Computed values

compound  symmetry  case  method  remark  highest phonon wavenumber at q = 0 (without LO–TO splitting) [cm-1]  experiment
YTiIrZn  F-43m  -  DFT-PBEsol  without LO-TO splitting  216  -
orthorhombic V2MoO8  Cmm2  +2% biaxial strain parallel to (001)  DFT-r2SCAN  without LO-TO splitting  976  -
cubic Au3Cu  Pm-3m  -1.5% uniaxial strain parallel to [111]  DFT-PBEsol  without LO-TO splitting  171  -
monoclinic Al4N3P  Cm  +2.25% [010]/[100] shear strain  DFT-r2SCAN  without LO-TO splitting  661  -
rhombohedral CdPbBr6  R-3  -  DFT-HSE06  without LO-TO splitting  166  -
monoclinic Mg2Cd4TeSSe4  C2/m  under biaxial strain of -2.25% in the (001) plane, other dimensions fixed  SevenNet-l3i5 (machine-learned potential)  without LO-TO splitting  251  -
tetragonal LaGe2  I4_1/amd  lattice parameters set to LaSi2 values  DFT-r2SCAN  without LO-TO splitting  288  -
rhombohedral YZrFeAl3  R3m  -  DFT-HSE06  doubtful; without LO-TO splitting  409  -
AgInSn  P42/mmc  -  PET-MAD-S 1.6 (machine-learned potential)  without LO-TO splitting  145  -
Mg2AuCu  Fm-3m  -  DFT (LDA)  without LO-TO splitting  285  -
orthorhombic Pb3CdTe4  Pmmm  under biaxial strain of +2% in the (001) plane, other dimensions fixed  GFN1-xTB (tight binding)  without LO-TO splitting  150  -
tetragonal Na2CuSbS4  I-42m  -  DFT-PBEsol  without LO-TO splitting  338  -
tetragonal NaHg2GaTe4  I-42m  lattice parameters set to AgHg2GaTe4 values  DFT-PBEsol  without LO-TO splitting  220  -
tetragonal Rb2SeBr4  I4/mmm  -  optB88-vdW  without LO-TO splitting  167  -
tetragonal BeSe  P4/nmm  -0.5% uniaxial strain parallel to [100]  PET-OMAD-S+D3(BJ) (machine-learned potential)  without LO-TO splitting  623  BeSe (F-43m): highest zone-centre phonon = 501 cm⁻¹ (film, Raman scattering)
Cu2InN  R-3m  -  SevenNet-l3i5 (machine-learned potential)  without LO-TO splitting  297  -
monoclinic Rb2ZrCl2Br4  C2/m  +2% uniaxial strain parallel to [010]  DFT-PBEsol  without LO-TO splitting  307  -
Hf3VSi4  Pmmm  -  PET-OMat-S (machine-learned potential)  without LO-TO splitting  367  -
rhombohedral ZnSnP2  R3m  lattice parameters set to ZnSnAs2 values  PET-MAD-S 1.6 (machine-learned potential)  without LO-TO splitting  307  -
orthorhombic Ti5VNiPd  Pmm2  +3% biaxial strain parallel to (100)  DFT-r2SCAN  without LO-TO splitting  316  -
hexagonal ZrAuCd4  P6/mmm  -  DFT-PBEsol  without LO-TO splitting  173  -
monoclinic MgNb2O6  C2/m  -  DFT-r2SCAN  without LO-TO splitting  871  MgNb2O6 (Pbcn): highest zone-centre phonon = 906.8 cm⁻¹ (powder, doped, Raman)
SnB2O3H2  P31m  -  rVV10  without LO-TO splitting  2234  -
tetragonal CaRuO4  I4_1/a  -1% biaxial strain parallel to (001)  DFT-r2SCAN  without LO-TO splitting  840  -